Volume, by material and method

KBrO4 (Pnma)
- calculated, HSE06: 17.44 Å³/atom
- calculated, r2SCAN: 16.39 Å³/atom
- experiment: 16.50 Å³/atom (diffraction)

C18H12CrF6 (P-1)
- calculated, r²SCAN+rVV10: 9.68 Å³/atom
- experiment: 10.78 Å³/atom (293 K, diffraction)

SnO (Cmc21)
- calculated, rVV10: 18.77 Å³/atom
- calculated, vdW-DF: 21.12 Å³/atom
- calculated, LDA: 16.86 Å³/atom
- calculated, PET-OMat-S+D3(BJ) (machine-learned potential): 17.18 Å³/atom
- calculated, PBE+D3(BJ): 17.51 Å³/atom
- experiment: 19.88 Å³/atom (diffraction)

LaPd5 (P6/mmm)
- calculated, LDA: 17.47 Å³/atom
- calculated, rSCAN: 18.42 Å³/atom
- calculated, PBEsol: 17.94 Å³/atom
- calculated, vdW-DF-C09: 17.92 Å³/atom
- calculated, PBE: 18.83 Å³/atom
- experiment: 17.97 Å³/atom (diffraction)

(ClOF2)(AsF6) (Pna21)
- calculated, r²SCAN+rVV10: 13.23 Å³/atom
- experiment: 14.09 Å³/atom (100 K, diffraction)

beta-HgS (F-43m)
- calculated, vdW-DF3-opt2: 26.3 Å³/atom
- calculated, r2SCAN: 26.17 Å³/atom
- calculated, r²SCAN+rVV10: 25.61 Å³/atom
- calculated, vdW-DF-C09: 25.83 Å³/atom
- calculated, HSE06: 26.01 Å³/atom
- experiment: 25.05 Å³/atom (diffraction)

orthorhombic WP
- calculated, r2SCAN: 14.54 Å³/atom
- calculated, vdW-DF3-opt2: 14.58 Å³/atom
- calculated, LDA: 14.07 Å³/atom
- calculated, PBEsol: 14.27 Å³/atom
- calculated, HSE06: 14.33 Å³/atom
- experiment: 14.39 Å³/atom (diffraction)

As2Te3 (C2/m)
- calculated, PET-OMAD-S+D3(BJ) (machine-learned potential): 25.66 Å³/atom
- calculated, PET-OMat-S+D3(BJ) (machine-learned potential): 27.55 Å³/atom
- calculated, vdW-DF-cx: 28.2 Å³/atom
- calculated, LDA: 26.8 Å³/atom
- calculated, PBEsol+D3: 27.49 Å³/atom
- experiment: 28.45 Å³/atom (diffraction)

alpha-LiNH2
- calculated, PBEsol: 7.65 Å³/atom
- calculated, MACE-MPA-0 (machine-learned potential): 8.391 Å³/atom
- calculated, PBE: 8.2 Å³/atom
- calculated, HSE06: 7.96 Å³/atom
- calculated, r2SCAN: 7.83 Å³/atom
- experiment: 8.15 Å³/atom (diffraction)

NaLiNi(PO4)F (P21/c)
- calculated, r²SCAN+U: 10.55 Å³/atom
- experiment: 10.54 Å³/atom (293 K, diffraction)

C4H4Br4O4Pb3 (Pbcn)
- calculated, r²SCAN+rVV10: 16.8 Å³/atom
- experiment: 17.09 Å³/atom (298 K, diffraction)

A-site-ordered perovskite SmCu3Fe4O12
- calculated, r²SCAN+U: 10.07 Å³/atom
- calculated, r2SCAN: 9.73 Å³/atom
- experiment: 10.03 Å³/atom (100 K, diffraction)
- experiment: 9.88 Å³/atom (300 K, diffraction)

Ni3Pb2Se2 shandite
- calculated, PET-OMAD-S (machine-learned potential): 18.22 Å³/atom
- calculated, r2SCAN: 18.9 Å³/atom
- calculated, PBEsol: 18.22 Å³/atom
- calculated, PBE: 19.53 Å³/atom
- calculated, LDA: 17.37 Å³/atom
- experiment: 18.59 Å³/atom (diffraction)

PbFCl-type BaHCl
- calculated, r2SCAN: 23.36 Å³/atom
- calculated, SCAN+rVV10: 22.81 Å³/atom
- calculated, PBE: 23.7 Å³/atom
- calculated, PBEsol: 22.2 Å³/atom
- calculated, HSE06: 23.4 Å³/atom
- experiment: 23.29 Å³/atom (diffraction)
- experiment: 23.32 Å³/atom (diffraction)

K2AlF5·H2O (Cmcm)
- calculated, r2SCAN: 12.3 Å³/atom
- experiment: 12.71 Å³/atom (diffraction)

Mg2Mn(PO4)2 (P21/c)
- calculated, r²SCAN+U: 12.68 Å³/atom
- calculated, PBE+U: 13.15 Å³/atom
- experiment: 12.46 Å³/atom (diffraction)